r2SCAN+rVV10 gives monoclinic phosphorus tetroxide (P4O8) [C2/c] an E_latt of 125.6 kJ/mol and a non-dispersion-corrected lattice energy of 58.3 kJ/mol.
optB86b-vdW gives trigonal CaAgBr3 [P-3m1] a volumetric mass density of 4.26 g/cm^3 and a formation energy ΔE_cp relative to the most competing phases of 21 meV per atom.
HSE gives cubic perovskite AgZnF3 a theoretical band-gap energy of 3.82 eV.
r²SCAN gives monoclinic BaCo4O8 [C2/m] an atomic volume of 9.8 A^3/atom.
r²SCAN gives tetragonal YV4P2 [P4_2/mnm] an atomic volume of 14.9 A^3/atom.
HSE gives orthorhombic calcium carbide (CaC2) [Pnma] a theoretical band-gap energy of 3.58 eV.
r2SCAN+rVV10 gives tetragonal Cs2PtCl2F4 [I4/mmm] a volumetric mass density of 5.17 g/cm^3, a formation energy ΔE_cp relative to the most competing phases of 19 meV per atom and a crystal binding energy relative to isolated atoms of 3.68 eV atom⁻¹.
GGA-PBE predicts that rhombohedral Tm3NiGe5 [R32] has a volumetric mass density of 8.71 g/cm^3, a formation energy ΔE_cp relative to the most competing phases of 113 meV per atom and a total DOS at the Fermi energy of 0.44 per eV per atom.
r2SCAN+rVV10 gives PtSnI6 [P42/mcm] a volumetric mass density of 6.27 g/cm^3, a formation energy ΔE_cp relative to the most competing phases of 245 meV per atom, a crystal binding energy relative to isolated atoms of 2.36 eV atom⁻¹ and a total DOS at the Fermi energy of 0.81 per eV per atom.
r²SCAN gives tetragonal MnFeSn4 [P4/nbm] an atomic volume of 20.1 A^3/atom.
r2SCAN+rVV10 predicts that orthorhombic HgAu2Se2 [Cmce] (remark: the crystal is unstable) has an energy liberated on incorporation of O2 of 2.47 eV per molecule.
r²SCAN gives rhombohedral MnSnS3 [R3c] a maximum on-site magnetic moment of 4.23 μB, a magnetic polarization J of 0.00 T and a min(E_non-FM) − E_FM of -79.5 meV per magnetic atom.
HSEsol gives MgZn2BeTe4 [Pm] a magnetic moment per atom of 0.00 μ_B/atom.
r²SCAN gives hexagonal lithium fluoride (LiF) [P-6m2] an atomic volume of 8.0 A^3/atom. Experiment gives LiF (Fm-3m) a volume of 8.17 Å³/atom (diffraction).
r2SCAN+rVV10 gives tetragonal AgHg2GaSe4 [I-42m] an atomic volume of 26.7 A^3/atom.
r²SCAN predicts that cubic Fr4BaU3O12 [Im-3] has an atomic volume of 19.1 A^3/atom.
r2SCAN+U predicts that triclinic CrMoF5 [P-1] has a formation energy of -2.64 eV atom⁻¹.
the free ion's multiplets gives Li3SmTl4 [Cmcm] a μ_eff (free f ion, 300 K) of 1.6 μB.
HSE predicts that Ca3Th3Sb2Se6 [R3] has a theoretical direct band gap of 0.88 eV.
r²SCAN gives tetragonal Zr4MoBeSi2 [I4/mcm] a compression modulus of 142 GPa.
r2SCAN+U+rVV10 gives monoclinic manganese(III) phosphate (MnPO4) [C2/c] a formation energy ΔE_cp relative to the most competing phases of -41 meV per atom.
the RPA on the volume (on PBEsol's orbitals) gives monoclinic lithium peroxide (Li2O2) [P2_1/c] a RPA atomic volume of 8.76 A^3/atom. Experimentally, Li2O2 (P63/mmc) has a volume of 8.47 Å³/atom (diffraction).
HSE predicts that hexagonal Ag2Hf3O7 [P6_3] has an atomic volume of 12.8 A^3/atom.
r2SCAN+U gives rhombohedral Th3UO8 [R-3m] a volumetric mass density of 10.19 g/cm^3 and a formation energy ΔE_cp relative to the most competing phases of 7 meV per atom.